DFT results

We ran hybrid DFT (HSE06) on BeAg2SnTe4 (I-42m) (remark: doubtful: it includes the strain energy of another functional's geometry) and found that its energy of formation is -0.26 eV per atom.
When Zr2HfB6 (No. 191) is calculated with MS2, the energy of formation is -1.03 eV per atom.
We ran revTPSS on Ga3Al2AsSb4 (R3m) (remark: doubtful: it includes the strain energy of another functional's geometry) and found that its energy of formation is -0.11 eV per atom.
We ran hybrid DFT (HSE06) on AlCuPt2 (No. 123) (remark: doubtful: it includes the strain energy of another functional's geometry) and found that its energy of formation is -0.85 eV per atom.
We ran vdW-DF3-opt2 on ZnZrY2 (No. 99) and found that its energy of formation is -0.12 eV per atom.
We ran DFT (r2SCAN) on Mn2Pd2Sr2Si3Ge (No. 5) (remark: doubtful) and found that its energy of formation is -0.62 eV per atom.
When Fe2MnRu6Nb3 (No. 71) is calculated with PET-OMat-S (machine-learned potential), the energy of formation is -0.09 eV per atom.
We ran DFT-PBEsol on A15 GaMo3 and found that its energy of formation is -0.20 eV per atom. Experiment gives it a formation enthalpy of -66.4 kJ/mol (powder, high-temperature direct synthesis calorimetry).
We ran PET-OMat-S (machine-learned potential) on CuLaY2 (No. 99) and found that its energy of formation is -0.07 eV per atom.
When Cd2Sn2Se3Te (No. 6) is calculated with AM05, the energy of formation is -0.35 eV per atom.
We ran DFT (r2SCAN) on CoCaF6 (No. 166) and found that its energy of formation is -2.68 eV per atom.
When Ta3ZrSiGe3Te4 (No. 8) is calculated with HSE06+D3(BJ), the energy of formation is -0.53 eV per atom.